Ti3W4C7 (P63/mmc)
functional: r2SCAN
shear modulus μ: 244 GPa
modulus of elasticity in tension: 591 GPa

Cd2 Co1 O6 Te1 (#14)
functional: r2SCAN
cell volume per atom: 11.5 Å^3/atom

Hf4Tl2GaN2 (P-6m2)
functional: r2SCAN
formation energy with respect to competing phases: 114 meV/atom

Cs5 Mo4 O16 Sb1 (#2)
functional: r2SCAN
theoretical min. direct gap: 3.78 eV

As2 Co3 Ge1 (#62), (031) face
functional: r2SCAN
r²SCAN adsorption energy of H: -0.31 eV
r²SCAN adsorption energy of S: -1.17 eV
r2SCAN adsorption energy of H relative to that of S: 0.86 eV

Al1 As1 Si2 (#122)
functional: r2SCAN
enthalpy of formation: 0.06 eV/atom

AgAlHfSe4 (P4122), (111) surface
functional: r2SCAN
surface formation energy: 0.43 J/m²

Ba1 O5 Si2 (#62)
functional: HSE06
cell volume per atom: 15.3 Å^3/atom
measured: volume = 15.05 Å³/atom (diffraction)

SmCu2Si2 (I4/mmm), (112) surface
functional: r2SCAN
surface formation energy: 1.54 J/m²

Al3 Be2 Li3 S10 Zn2 (#1), (100) face
functional: r2SCAN
surface formation energy: 0.51 J/m²

MgCu2-type GdAl2, (110) face
functional: r2SCAN
work function φ: 3.96 eV

Sr4Sn2MoO10 (P21/c)
functional: r2SCAN
shear modulus μ: 68 GPa
modulus of elasticity in tension: 177 GPa

Al1 Ca1 Y1 (#194), (211) face
functional: r2SCAN
work function φ: 3.20 eV

Zn4Se3Cl2 (Pmn21)
functional: r²SCAN+rVV10
enthalpy of formation: -0.95 eV/atom

Ca2 Se3 Sn1 (#12)
functional: DD-r²SCANH with spin-orbit coupling
Eg^dir − Eg (DD-r2SCANH): 0.00 eV

TaGa3 (I4/mmm)
functional: r2SCAN
bulk modulus K: 144 GPa